formula & symmetry & functional & result & expt. \\
\hline
monoclinic Tl2B2Se7 & C2/c, #15 & HSE06+D3 & calculated energy gap 2.0 eV & - \\
chalcopyrite MgSiP2 & - & LAK & mean atomic volume 21 Å³/atom & volume 20.65 Å³/atom (diffraction) \\